Calculated properties

When β-Si3N4 (P63/m) (+2.4% uniaxial strain along [0001]) is calculated with PBE+D3(BJ), the theoretical direct band gap is 4.079 eV. Measurements on unstrained Si3N4 (Fd-3m) find a band gap of 5.05 eV.
We ran HSE06@PBE on Sn3ZrS8 (No. 166) (uniaxial strain ∥ [0001]: -2%) and found that its theoretical direct band gap is 1.530 eV.
We ran GW (G0W0@PBEsol) on AlB4N3As2 (No. 8) and found that its theoretical direct band gap is 2.008 eV.
We ran GFN1-xTB (tight binding) on cubic TiS2 (No. 227) (+1.5% equibiaxial strain in (001)) and found that its theoretical direct band gap is 0.282 eV.
We ran DFT (PBEsol) on MgGeZn4O6 (P3m1) and found that its theoretical direct band gap is 1.085 eV.
When GeO (No. 129) (at 0.5 gigapascals) is calculated with GW (G0W0@PBE), the theoretical direct band gap is 2.501 eV.
We ran DFT (PBE) on Na2BiSbO6 (R3) (-0.5% biaxial strain in the (0001) plane) and found that its theoretical direct band gap is 1.668 eV.
When CdLi2SiO4 (No. 20) is calculated with DFT (PBEsol), the theoretical direct band gap is 2.784 eV.
When AlInO3 (No. 146) (-1% equibiaxial strain in (0001)) is calculated with DFT (PBEsol), the theoretical direct band gap is 2.787 eV.
When ordered Sn0.5Ge0.5O2 (No. 82) is calculated with HSE06@PBE, the theoretical direct band gap is 4.554 eV.
We ran DFT (PBEsol) on SnHfS2Se2 (No. 156) (+3% biaxial (0001) strain at constant perpendicular cell length) and found that its theoretical direct band gap is 1.261 eV.
When GeSi7 (P-43m) is calculated with HSE06@PBE, the theoretical direct band gap is 0.947 eV.
When HfZr3S8 (P-43m) is calculated with HSE06@PBE, the theoretical direct band gap is 2.087 eV.
We ran rSCAN on Nb2S5 (Pbam) and found that its theoretical direct band gap is 0.463 eV.
We ran hybrid DFT (HSE06) on CdS (P63mc) and found that its theoretical direct band gap is 2.129 eV. As measured, CdS (zincblende, F-43m) has a band gap of 2.4 eV (300 K, direct).
When wurtzite MgTe (at 6 gigapascals) is calculated with GW (G0W0@LDA), the theoretical direct band gap is 4.102 eV. Experimentally, MgTe (β, wurtzite, P63mc) at ambient pressure has a band gap of 3.49 eV (direct).
When tetragonal BiOCl (No. 129) is calculated with HSE06@PBE, the theoretical direct band gap is 4.107 eV. Experimentally, BiOCl (P4/nmm) has a smallest direct gap of 3.5 eV (298 K, optical absorption).
We ran HSE06@PBE on ordered Sn0.5Si0.5O2 (No. 4) and found that its theoretical direct band gap is 4.293 eV.
When rhombohedral NbLiO3 (No. 161) (uniaxial strain ∥ [11-20]: -1%) is calculated with PBE0@PBE, the theoretical direct band gap is 6.146 eV. Experimentally, unstrained NbLiO3 (R3c) has a smallest direct gap of 4.3 eV (single crystal, 298 K, direct transition).
When Sc2InAlN4 (Cm) is calculated with hybrid DFT (HSE06), the theoretical direct band gap is 2.704 eV.
When CaHgF2I2 (R-3m) is calculated with PBE0@PBE, the theoretical direct band gap is 4.748 eV.
When SnSi2O6 (No. 5) (uniaxial strain ∥ [100]: -1.5%) is calculated with DFT (PBE), the theoretical direct band gap is 3.618 eV.
When ZrPbO3 (No. 38) (+2.4% biaxial (001) strain at constant perpendicular cell length) is calculated with DFT-LDA, the theoretical direct band gap is 2.716 eV.
We ran DFT (PBE) on TaBa2ScO6 (No. 38) and found that its theoretical direct band gap is 1.653 eV. As measured, TaBa2ScO6 (Fm-3m) has a band gap of 4.66 eV (powder, diffuse reflectance).